First-principles data

When ordered InTe0.25Se0.25S0.5 (#6) is calculated with rev-vdW-DF2, the cell volume per atom is 29.9 Å³/atom.
When Mg3Al2Si3N8 (Pm) is calculated with DFT (PBEsol), the cell volume per atom is 10.6 Å³/atom.
We ran MACE-MPA-0+D3(BJ) (machine-learned potential) on ordered Ge0.5Si0.5CrTe3 (#146) and found that its cell volume per atom is 26.8 Å³/atom.
When Al2 Ga1 N3 (#164) is calculated with r2SCAN meta-GGA, the cell volume per atom is 8.6 Å³/atom.
When ordered Zr0.5Ti0.5W6 (#65) is calculated with EAM (force field), the cell volume per atom is 16.3 Å³/atom.
We ran PET-OMat-S (machine-learned potential) on ordered Zr0.5Ti0.5Si (#31) and found that its cell volume per atom is 16.4 Å³/atom.
When ordered TiMo0.75W0.25CN (#156) is calculated with DFT (PBE), the cell volume per atom is 10.3 Å³/atom.
When ordered Si0.5Ge1.5CO2 (#5) is calculated with PBE+D3(BJ), the cell volume per atom is 11.8 Å³/atom.
We ran vdW-DF-cx on Bi2 Ge1 Te4 (#166) and found that its cell volume per atom is 32.6 Å³/atom. When it is measured, the volume is 29.61 Å³/atom (diffraction).
We ran DFT (PBEsol) on BaSeO3 (P21/m) and found that its cell volume per atom is 17.0 Å³/atom.
We ran r2SCAN meta-GGA on Si5 Sn1 (#44) and found that its cell volume per atom is 22.2 Å³/atom.
We ran rigid-ion Morse (force field) on O8 Si3 Ti1 (#156) and found that its cell volume per atom is 18.5 Å³/atom.
We ran MACE-MPA-0 (machine-learned potential) on InGa3AlBP6 (P1) and found that its cell volume per atom is 20.0 Å³/atom.
When Al1 In2 N4 Y1 (#8) is calculated with DFT (PBEsol), the cell volume per atom is 11.9 Å³/atom.
When Ag1 Al3 (#12) is calculated with EAM (force field), the cell volume per atom is 16.6 Å³/atom.
We ran MACE-MPA-0 (machine-learned potential) on ZnGeHf2O6 (R3) and found that its cell volume per atom is 12.9 Å³/atom.
When MgCd4HgSe3S3 (Cm) is calculated with AM05, the cell volume per atom is 26.7 Å³/atom.
When Cu1 K1 Nb2 O6 (#155) is calculated with SevenNet-0 (machine-learned potential), the cell volume per atom is 12.4 Å³/atom.
When Cd9 Hg1 S12 Zn2 (#8) is calculated with r2SCAN meta-GGA, the cell volume per atom is 24.4 Å³/atom.
When Nb2 Se3 (#11) is calculated with PET-OMAD-S (machine-learned potential), the cell volume per atom is 19.6 Å³/atom. As measured, it has a volume of 20.02 Å³/atom (diffraction).
When cubic BaTiO3 (Pm-3m) is calculated with r2SCAN meta-GGA, the cell volume per atom is 12.8 Å³/atom. Experiment gives it a volume of 12.86 Å³/atom (diffraction).
We ran SevenNet-l3i5 (machine-learned potential) on C1 N2 Nb2 W1 (#38) and found that its cell volume per atom is 11.2 Å³/atom.
We ran BLYP on ordered CuIn0.5Al0.5O2 (#164) and found that its cell volume per atom is 12.8 Å³/atom.
We ran DFT (PBEsol) on Ag1 Cu1 I4 Na2 (#111) and found that its cell volume per atom is 35.9 Å³/atom.
When SrNiO2 (Cmcm) is calculated with PET-OMat-S (machine-learned potential), the cell volume per atom is 14.3 Å³/atom. When SrNiO2 (Cmcm) is measured, the volume is 14.34 Å³/atom (diffraction).
When Al1 In1 N6 Sc4 (#8) is calculated with PET-OMAD-S (machine-learned potential), the cell volume per atom is 10.9 Å³/atom.
When Al2 In1 N4 Y1 (#47) is calculated with PET-OMAD-S (machine-learned potential), the cell volume per atom is 11.3 Å³/atom.
When ordered In0.5Al0.5Sb0.5As0.5 (#31) is calculated with MACE-MPA-0 (machine-learned potential), the cell volume per atom is 29.0 Å³/atom.
We ran PBE+D3(BJ) on ordered W0.5Mo0.5S2 (#59) and found that its cell volume per atom is 17.3 Å³/atom.
We ran MACE-MPA-0 (machine-learned potential) on fluorite-type PtGa2 (#225) and found that its cell volume per atom is 18.1 Å³/atom. When it is measured, the volume is 17.21 Å³/atom (diffraction).
We ran DFT-LDA on SnO (tin monoxide) (#31) and found that its cell volume per atom is 17.7 Å³/atom. In experiments on SnO (P4/nmm), the volume is 17.48 Å³/atom (diffraction).
When NbSe2 (P63/mmc) is calculated with r²SCAN+D3(BJ)-ATM, the cell volume per atom is 22.6 Å³/atom. In the lab, it shows a volume of 21.44 Å³/atom (diffraction).